cadmium telluride, neutral Te antisite on the Cd site (TeCd), 32-atom supercell
functional: HSE06
calculated max. energy gap near E_F: 1.506 eV
calculated energy separation between the highest filled and lowest empty states: 1.506 eV
observed: undoped CdTe (β, F-43m): band gap = 1.44 eV (300 K)

VCoSi (space group F-43m)
functional: PBE
a-axis length: 5.417 Å
ρ: 5.765 g/cm3
average nearest-neighbor distance ⟨d_NN⟩: 2.346 Å
separation of the closest pair of atoms: 2.346 Å

InGaSSe (space group R3m), ultrathin sheet, 3-layer
functional: PBE+D3(BJ)
electron effective mass m*: 0.17 m₀

TiGeO4(100) surface (space group Cmmm), 9.6 Å thick film
functional: r2SCAN
valence band maximum below the vacuum level: 7.87 eV

Pt2HgTe3 (space group P-3m1)
functional: PBEsol
V/N: 24.2 Å3/atom

NaCl-type lutetium monoselenide(110) surface, 5.9 Å thick film
functional: PBEsol
electronic DOS in a window of about ±0.2 eV centered on the Fermi energy: 0.598 states/eV per atom

SrPbHfTiO6 (space group I-4)
functional: LDA+U
remark: doubtful
hole effective mass m_h* harmonically averaged over directions: 1.152 m₀

TiO2 (space group Pnma)
functional: r2SCAN
V/N: 16.5 Å3/atom
observed: TiO2 (P42/mnm): volume = 10.38 Å³/atom (diffraction)

ordered AlP0.5As0.5 (space group R3m), neutral Al-site vacancy (VAl) (next to 1 As and 3 P), relative to the pure elements, supercell of 28 atoms
functional: PBEsol
remark: doubtful
defect formation energy: 4.93 eV

zinc-blende ZnSe (space group F-43m)
functional: revPBE
V/N: 24.1 Å3/atom
observed: volume = 22.76 Å³/atom (diffraction)

GaAlBi2 (space group P3m1), (11-20) surface, 11.2 Å film
functional: r2SCAN
γ_surf: 0.38 J/m2

MoTaS4 (space group P-6m2), neutral Cu at an interstitial site (Cu_i), 24-atom supercell
functional: LDA
electronic DOS in a window of about ±0.4 eV centered on the Fermi energy: 0.260 states/eV per atom